At the r2SCAN+rVV10 level, Cu3Hg2In3Te8 (space group P-4) shows a V/N of 31 A^3/atom.
At the r2SCAN+U level, a neutral O-site vacancy in DyFeO₃ orthoferrite (remark: 4f moments left out) shows a vacancy-induced change in total magnetic moment of 0.00 μB.
According to r2SCAN, rhombohedral CeB₂C (space group #166) has an E_form of -0.6 eV per atom.
According to r2SCAN, a hexagonal V₃Ta₂Si(101̄3) slab (space group #194) has an E_surf of 2.9 J m-2.
According to r2SCAN, MoSI (space group F-43m) has a crystal density of 5.90 g cm⁻³, a decomposition energy ΔEd (compound minus competing phases) of -3 meV per atom and a crystal binding energy relative to isolated atoms of 4.01 eV per atom.
According to r2SCANh, SrHg12Cd11O24 (space group C2/m) has a magnetization M of 0.0 μB/atom.
According to Boltzmann equation in PET-MAD, on a structure that the potential relaxed and DFT didn't, cubic SnPdS (space group #198) (temperature: 300) has an orientationally averaged κph at room temperature from the BTE with MLIP force constants of 12.61 W/m-K, a maximum directional lattice thermal conductivity κ_lat at room temperature (BTE with MLIP force constants) of 12.61 W/m-K, a κL along the lowest-κ direction at room temperature (MLIP, BTE) of 12.61 W/m-K, a max-to-min anisotropy ratio of the phonon thermal conductivity at room temperature from BTE calculations with a machine-learned force field of 1.00, a mean lattice contribution to the thermal conductivity at room temperature with all elements monoisotopic (Boltzmann equation, machine-learnt potential) of 13.05 W/m-K and a mean relative phonon linewidth at room temperature (BTE, machine-learning potential) of 0.69 %.
At the band alignment (HSE06, as a correction to r2SCAN) level, a monoclinic CaYO₄(010) slab (space group #8) (remark: a learned potential puts a cut that couldn't be used 0.30 J/m² lower) shows a HSE06 CBO vs. InP of 0.28 eV, a hole barrier height Φh from InP (HSE06) of 0.50 eV and a lower of the electron and hole barriers from InP (HSE06, most stable facet) of 0.28 eV.
At the r2SCAN level, rhombohedral Co₄Fe (space group #166) (elements: metals) shows a lowest formation energy of an AB + BA antisite defect pair of -0.05 eV.
At the r2SCAN+rVV10 level, a zincblende magnesium telluride(110) slab shows an ionization energy (IE) calculated with a semilocal XC functional of 6.12 eV and an electron affinity at the semilocal level of 3.02 eV.
At the r2SCANh level, triclinic HfTe₇Se₈O₃₂ (space group #1) shows a theoretical E_gap of 4.2 eV.
According to r2SCAN+rVV10, monoclinic Be₂CdTe₃ (space group #9) has a crystal density of 5.48 g cm⁻³, a decomposition energy ΔEd (compound minus competing phases) of 30 meV per atom and a crystal binding energy relative to isolated atoms of 3.22 eV per atom.
At the r2SCAN+rVV10 level, rhombohedral tetraarsenic trisulfide (space group #166) shows a magnetization M of 0.0 μB/atom.
According to r2SCAN+rVV10, orthorhombic oxygen difluoride (space group #62) has a depth of the in-gap state of the self-trapped hole of 0.93 eV and a self-trapping energy EST of a hole of 0.257 eV.
Experiment gives Ru4Cu3NaO12 (Im-3) a volume of 10.16 Å³/atom (diffraction). According to r2SCAN, cubic Ru₄Cu₃NaO₁₂ (space group #204) has a V/N of 10 A^3/atom.
According to r2SCAN, tetragonal SnIn₂PdBa (space group #107) has a crystal density of 7.25 g cm⁻³, a decomposition energy ΔEd (compound minus competing phases) of -13 meV per atom, a crystal binding energy relative to isolated atoms of 3.51 eV per atom and a D(EF) of 0.40 per eV per atom.